{"formula": "delta-AuSn", "sg": "P63/mmc", "xc": "MACE-MPA-0 (machine-learned potential)", "V/N [Å^3/atom]": 23.8, "measured": "volume = 22.35 Å³/atom (diffraction)"}
{"formula": "Co3PdSi4", "sg": "R3", "xc": "PBEsol", "V/N [Å^3/atom]": 11.4}
{"formula": "ordered Ba0.5Ca0.5S", "sg": "P6_3/mmc", "xc": "PBEsol", "V/N [Å^3/atom]": 26.5}
{"formula": "ZrAuIn", "sg": "F-43m", "xc": "vdW-DF3-opt2", "V/N [Å^3/atom]": 22.4}